Computed values

Crystal & Symmetry & System & measured & Theory & Remark & Result \\
\hline
La3Ni4Si4 & I4mm & - & - & r2SCAN & - & net magnetic moment 0.0 μB/atom \\
monoclinic Pb$_{3}$BrF$_{5}$ & Pm, no. 6 & - & - & r2SCAN & - & volume 19 Å³/atom \\
orthorhombic Rh$_{3}$CuSn$_{2}$ & Cmmm, no. 65 & - & - & PBEsol & - & volume 15 Å³/atom \\
GaAs containing 10^20.55 Zn atoms/cm³, grown at 900 °C and anion richness 0.7 (0 = anion-poor, 1 = anion-rich) & - & - & - & our DFT code (r2SCAN) & - & log10 of the holes per cm³ 20.55; log10 of the solubility per cm³ 20.75; supersaturation -0.144 eV \\
⅔ I + ⅓ OH on Si(111) at −1% strain & - & - & - & our DFT code (LDA) & - & grafting energy -0.679 eV per site \\
(110) tetragonal PrAlSi surface & I4$_{1}$md, no. 109 & - & - & r2SCAN & - & surface energy 1.2 J/m2 \\
Ag2ZnSiO4 & I-4 & - & - & r2SCAN+rVV10 & - & net magnetic moment 0.0 μB/atom \\
tetragonal KLaF$_{4}$ & P4/mmm, no. 123 & - & - & r2SCAN & - & volume 17 Å³/atom \\
BaTaO2N & P4/mmm & - & BaTaO2N (alloy, Pm-3m): band gap = 1.89 eV (diffuse reflectance) & r2SCAN+rVV10 & - & calculated band gap 0.7 eV \\
(0001) trigonal Li$_{4}$Sc$_{5}$Po$_{6}$Te$_{4}$ surface & P$\bar{3}$m1, no. 164 & - & - & r2SCAN+rVV10 & - & work function 6.1 eV \\
orthorhombic Ba$_{5}$Cd$_{4}$Zn$_{6}$O$_{15}$ & Immm, no. 71 & - & - & r2SCAN & - & formation energy -1.9 eV/atom \\
hexagonal KZnP & P6$_{3}$/mmc, no. 194 & - & - & HSE06 & - & calculated band gap 1.8 eV \\
cubic Pr$_{4}$PtP$_{3}$ & Pm$\bar{3}$m, no. 221 & - & - & r2SCAN & 4f moments left out & net magnetic moment 0.0 μB/atom \\
(100) tetragonal Li$_{2}$PbZnO$_{4}$ surface & I$\bar{4}$, no. 82 & - & - & band alignment in G0W0 (on r2SCAN's bands) & - & ionisation energy by G0W0 8.73 eV; electron affinity by G0W0 at the most stable face 5.90 eV \\
tetragonal LuRu$_{4}$B$_{4}$ & I4$_{1}$/acd, no. 142 & - & volume = 11.43 Å³/atom (diffraction) & r2SCAN & - & volume 11 Å³/atom \\
monoclinic K$_{8}$(O$_{2}$)(PO$_{4}$)$_{2}$ & C2/m, no. 12 & - & - & r2SCAN & - & formation energy -2.1 eV/atom \\
rhombohedral Ba$_{2}$Pd & R$\bar{3}$m, no. 166 & - & - & r2SCAN+rVV10 & - & density 4.72 g/cm³; cohesive energy 3.38 eV/atom; states at Fermi level 0.438 per eV per atom \\
Si: silicon with 1 Cu and 2 H added, and 1 Si removed, in charge state −1, structure 759f85 & - & - & - & our DFT code (PBEsol) & - & energy from the start 0.01 eV \\
monoclinic Na$_{7}$Lu$_{8}$CuS$_{16}$ & Cm, no. 8 & - & - & r2SCAN & - & calculated band gap 2.1 eV \\
(11$\bar{2}$2) hexagonal Ra$_{2}$Pt$_{2}$H surface & P$\bar{6}$m2, no. 187 & - & - & r2SCAN & - & surface energy 0.7 J/m2 \\
4H-SiC with aluminum and germanium doping concentrations of 10^18.8 and 10^19.8 cm^-3, respectively, grown at 2200 °C and anion share 1 & - & - & - & VASP (PBEsol with hybrid band edges) & in holes, at the solubility limit & log10 of the doping limit per cm³ 18.09 \\
orthorhombic ZrPdSb & Pnma, no. 62 & - & - & r2SCAN & - & density 8.97 g/cm³; energy above competing phases 29 meV/atom; cohesive energy 4.92 eV/atom; states at Fermi level 0.41 per eV per atom \\
Ba3Dy4O9 & R3 & - & volume = 17.13 Å³/atom (diffraction) & r2SCAN & - & volume 17 Å³/atom \\
monoclinic CuSe$_{2}$Cl & P2$_{1}$/c, no. 14 & H in an interstitial position & - & r2SCAN+rVV10, against HSE06's band edges & - & defect's deepest level, from the nearer band edge 0.53 eV; defect's donor level, below the conduction-band bottom 0.53 eV; interstitial hydrogen's acceptor level above the valence-band top 1.02 eV \\